Longitudinal speed of sound: theory against experiment

CaSO4·2H2O (C2/c)
- calculated, r²SCAN+rVV10: 5.67 km/s
- experiment: 5200 m/s, or 5.2 km/s (gypsum, average velocity for the mineral)

face-centered cubic Ni
- calculated, DFT (LDA): 6.503 km/s
- calculated, optB88-vdW: 6.01 km/s
- calculated, DFT-PBE: 5.997 km/s
- calculated, vdW-DF-cx: 6.23 km/s
- calculated, SevenNet-0 (machine-learned potential): 6.094 km/s
- calculated, rev-vdW-DF2: 6.072 km/s
- calculated, vdW-DF3-opt2: 6.12 km/s
- calculated, rVV10: 5.943 km/s
- experiment: 5.6 km/s (approximate)
- experiment: 6030 m/s, or 6.03 km/s

half-Heusler TiCoSb (F-43m)
- calculated, DFT (LDA): 5.97 km/s
- calculated, PBE+D3: 5.89 km/s
- calculated, DFT-PBE: 5.707 km/s
- calculated, optB86b-vdW: 5.78 km/s
- calculated, vdW-DF3-opt2: 5.77 km/s
- calculated, optB88-vdW: 5.67 km/s
- calculated, DFT-PBEsol: 5.89 km/s
- calculated, DFT-r2SCAN: 5.94 km/s
- experiment: 5.691 km/s (half-Heusler, ceramic)

C15 ZrFe2
- calculated, SevenNet-0 (machine-learned potential): 5.333 km/s
- calculated, EAM (force field): 6.481 km/s
- calculated, DFT-r2SCAN: 5.73 km/s
- calculated, DFT-PBEsol: 5.808 km/s
- experiment: 5.674 km/s (polycrystal, 99.1% dense, ultrasonic)

fcc Pt
- calculated, SevenNet-0 (machine-learned potential): 3.907 km/s
- calculated, DFT-r2SCAN: 4.028 km/s
- calculated, EAM (force field): 4.111 km/s
- calculated, DFT-PBEsol: 4.189 km/s
- calculated, CHGNet 0.3.0 (machine-learned potential): 3.64 km/s
- calculated, optB86b-vdW: 4.02 km/s
- calculated, MACE-MPA-0 (machine-learned potential): 3.913 km/s
- calculated, DFT-PBE: 3.953 km/s
- experiment: 4.131 km/s (298 K, quasi-isotropic)
- experiment: 3.96 km/s (298 K)
- experiment: 4080 m/s, or 4.08 km/s (fcc, 293 K)
- experiment: 4.15 km/s

orthorhombic perovskite SrHfO3 (Pnma)
- calculated, DFT-r2SCAN: 6.22 km/s
- experiment: 6118 m/s, or 6.118 km/s (orthorhombic perovskite, ceramic, 298 K, 91% dense, ultrasonic pulse-echo)

ZrIrSb (F-43m)
- calculated, DFT-r2SCAN: 5 km/s
- calculated, PET-OMat-S+D3(BJ) (machine-learned potential): 4.817 km/s
- calculated, DFT-HSE06: 5.101 km/s
- calculated, DFT (LDA): 4.991 km/s
- calculated, DFT-PBEsol: 4.942 km/s
- calculated, PET-OMAD-S (machine-learned potential): 4.827 km/s
- experiment: 4.479 km/s (polycrystal, 97% dense, 295 K, ultrasonic measurement)

corundum-type Ti2O3 (R-3c)
- calculated, DFT-PBE: 8.51 km/s
- calculated, DFT-r2SCAN: 8.83 km/s
- calculated, r²SCAN+rVV10: 8.86 km/s
- calculated, DFT (LDA): 8.81 km/s
- calculated, rev-vdW-DF2: 8.61 km/s
- calculated, vdW-DF-cx: 8.64 km/s
- calculated, BLYP: 8.45 km/s
- calculated, MACE-MPA-0 (machine-learned potential): 7.779 km/s
- experiment: 8.523 km/s (α-Al2O3 type, 300 K, Hill average of single-crystal constants, ultrasonic pulse)

CaSnO3 (Pnma)
- calculated, DFT-r2SCAN: 7.17 km/s
- experiment: 6.97 km/s (orthorhombic, polycrystal)

Sr3GaSb3 (P21/c)
- calculated, r²SCAN+rVV10: 3.8 km/s
- experiment: 3.75 km/s (polycrystal, 98% dense, 300 K, ultrasonic)

nitratine (NaNO3) (R-3c)
- calculated, DFT-r2SCAN: 4.8 km/s
- calculated, DFT-PBEsol: 4.567 km/s
- calculated, SevenNet-0 (machine-learned potential): 4.478 km/s
- calculated, PET-OMAD-S (machine-learned potential): 4.638 km/s
- experiment: 5.31 km/s (298 K)

ZB GaAs
- calculated, LAK: 5.085 km/s
- calculated, DFT (LDA): 4.994 km/s
- calculated, PBEsol+D3(BJ): 4.899 km/s
- calculated, DFT-r2SCAN: 5.074 km/s
- calculated, DFT-PBEsol: 4.896 km/s
- calculated, DFT-PBE: 4.767 km/s
- calculated, vdW-DF2: 4.39 km/s
- calculated, revPBE+D3: 4.9 km/s
- experiment: 5150 m/s, or 5.15 km/s
- experiment: 5.24 km/s

tetragonal Zn3P2
- calculated, r²SCAN+rVV10: 5.22 km/s
- calculated, r²SCAN+D3: 5.25 km/s
- calculated, SCAN: 5.24 km/s
- calculated, DFT-r2SCAN: 5.19 km/s
- calculated, DFT-PBE: 4.9 km/s
- calculated, RPBE: 4.8 km/s
- calculated, revPBE: 4.83 km/s
- calculated, AM05: 5.1 km/s
- experiment: 5290 m/s, or 5.29 km/s (polycrystal, ultrasonic)
- experiment: 5181 m/s, or 5.181 km/s (polycrystal, ultrasonic)

α-HgI2 (P42/nmc)
- calculated, r²SCAN+rVV10: 1.89 km/s
- experiment: 1.896 km/s (tetragonal, 293 K, Hill average from single-crystal constants, ultrasonic pulse)

Fe2SiO4 (Pnma)
- calculated, r²SCAN+U: 6.75 km/s
- experiment: 6.5 km/s (olivine structure, polycrystal, bulk density 4.287 g/cm3)

Ca3AlSb3 (Pnma)
- calculated, r²SCAN+rVV10: 4.39 km/s
- experiment: 4.17 km/s (polycrystal, 300 K, ultrasonic)